DFT results

crystal & symmetry & case & method & remark & result & lab value \\
\hline
SnCdS$_2$ & No. 160 & isolated sheet, 3-layer & PBE0@PBE & doubtful & E$_{vac}$ − E$_{VBM}$ 7.23 eV & - \\
GaAlSb2 & R3m & (11-20) surface, 4.4 Å film & PBE & - & E$_{vac}$ − E$_{VBM}$ 4.97 eV & - \\
ZrCaO$_3$ & No. 74 & - & PBE & - & E$_{form}$ -3.31 eV per atom & ZrCaO3 (Pnma): formation enthalpy -1767 kJ/mol (298 K, Kubaschewski's thermochemical tables) \\
InAl2As2Sb & Imm2 & (100) surface, 4.2 Å film & PBEsol & - & electron affinity 3.84 eV & - \\
Ag$_3$Cd$_2$Mg & No. 164 & - & PBEsol & doubtful: it includes the strain energy of another functional's geometry & E$_{form}$ -0.13 eV per atom & - \\
α-Cr$_2$O$_3$ & - & neutral interstitial lithium atom, oxygen-rich, 40 atoms/cell & PBEsol & - & ΔE$_f$ -0.20 eV & - \\
2H-TaS$_2$ & - & isolated sheet, thickness 1 layer & WC & - & E$_{vac}$ − E$_F$ 5.96 eV & TaS2 (P63/mmc): work function 5.6 eV \\
TaSiC2 & P3m1 & neutral Si vacancy, 36-atom cell & r²SCAN & - & average nearest-neighbor outward relaxation at the defect site 0.400 Å; displacement d$_{max}$ of the most displaced host atom 0.418 Å & - \\
ZrHfSi$_2$O$_8$ & No. 82 & - & PBE & - & unit-cell parameter a 4.759 Å; length of lattice vector c 10.57 Å & - \\
SnPbSSe & No. 160 & (11$\bar{2}$0) surface, 6.3 Å thin film & r²SCAN & - & electron affinity 3.90 eV & - \\
Rh2O3(II)-type Al$_2$O$_3$ & - & - & SevenNet-0 (machine-learned potential) & - & E$_{form}$ -2.96 eV per atom & Al2O3 (corundum, R-3c): formation enthalpy -1675.7 kJ/mol (single crystal, 298.15 K, combustion calorimetry) \\
WS$_2$ & - & isolated sheet & HSE06@PBE & - & E$_{vac}$ − E$_{VBM}$ 5.96 eV & - \\
VS$_2$ & No. 164 & isolated sheet, 2-layer & PBE+D3(BJ) & - & E$_{vac}$ − E$_F$ 5.50 eV & - \\
GeSi2C2Sn & I-4m2 & Sb substituting for Sn, 1 in 5 & AM05 & - & electronic density of states near the Fermi level (within about 0.4 eV) 0.135 states/eV per atom & - \\
HfZrGe2O8 & I-4 & Si substituting for Ge (site 1 of 2), 1 in 4 & PBE & - & unit-cell parameter a 4.867 Å; length of lattice vector c 10.63 Å; mean dopant-site bond length (CN = 4) 1.681 Å; atomic volume change ΔΩ/Ω$_0$ -1.520 % & - \\
CuCo$_2$ & No. 139 & - & EAM (force field) & without LO-TO splitting & top zone-centre optical mode 267 cm-1 & - \\
Ga$_2$NbTi & No. 47 & (110) surface, 9.1 Å thin film & PW91 & doubtful: it includes the strain energy of another functional's geometry & E$_{surf}$ 1.34 J m-2 & - \\
Si$_2$CO$_6$ & No. 5 & nitrogen substituting for carbon, substitution level 1/6 & HSE06@PBE & - & computed HOMO-LUMO gap 2.787 eV; total magnetic moment per cell 1 μB; highest spin magnetic moment among all atomic sites 0.184 μB & - \\
PdTe2 & Pa-3 & (001) surface, 6.7 Å film & PBE & - & E$_{vac}$ − E$_{VBM}$ 4.87 eV & - \\
Sc3AlGa4S12 & R3 & - & HSE06 & doubtful: it includes the strain energy of another functional's geometry & formation energy referenced to the R3c phases of ScGaS$_3$ and AlGaS$_3$ 6.641 meV/atom & - \\
Si$_2$CGe & No. 160 & (11$\bar{2}$0) surface, 5.0 Å thin film & PBEsol & - & E$_{vac}$ − E$_F$ 4.88 eV & - \\
fcc Sn & - & (111) surface, 13.9 Å thin film & r²SCAN & - & E$_{surf}$ 0.25 J m-2 & Sn (I41/amd): mean surface energy 0.673 J/m² (at melting point, in vacuum, zero creep) \\
NbVO5 & Cm & - & HSE06 & - & computed bandgap energy 3.13 eV & - \\
ZrTa$_2$HfSi$_4$ & No. 25 & neutral hafnium vacancy, 32-atom supercell & LDA & - & electronic density of states near the Fermi level (within about 0.4 eV) 0.561 states/eV per atom & - \\
In3Al3SbP2As3 & P31m & - & r²SCAN & - & hole effective mass m$_h$* harmonically averaged over directions 0.220 m_e; Hill shear modulus 35.04 GPa; Young's modulus (Voigt–Reuss–Hill average) 89.42 GPa; frequency of the highest optical mode at Γ in the computed cell 391.8 cm-1; Poisson's ratio (Voigt–Reuss–Hill average) 0.276; empirically estimated Vickers hardness 5.291 GPa & - \\
tetragonal zircon VBiO$_4$ & No. 141 & (110) surface, 7.7 Å thin film & r²SCAN & - & E$_{surf}$ 0.63 J m-2 & - \\
HfZrW2O10 & P1 & - & LDA & - & V/N 11.9 Å^3/atom & - \\
ordered Si$_{0.75}$Ge$_{0.25}$O$_2$ & No. 5 & - & PBEsol & - & computed bandgap energy 4.53 eV & - \\
Cu$_2$InSb & No. 187 & (11$\bar{2}$0) surface, 12.6 Å thin film & AM05 & - & electronic density of states near the Fermi level (within about 0.2 eV) 0.362 states/eV per atom & - \\
Ca$_2$NH & No. 164 & (11$\bar{2}$0) surface, 3.5 Å thin film & PBEsol+D3 & - & electron affinity 1.16 eV & - \\
rutile HfO$_2$ & No. 136 & nitrogen substituting for oxygen, substitution level 1/16 & PBEsol & - & total magnetic moment per cell 1 μB; highest spin magnetic moment among all atomic sites 0.537 μB & - \\
ordered Sb$_2$S$_{1.5}$Te$_{1.5}$ & - & nitrogen substituting for sulfur (5-fold site) in a sheet, substitution level 1/6 & PBE & doubtful & total magnetic moment per cell 0.298 μB; highest spin magnetic moment among all atomic sites 0.032 μB & - \\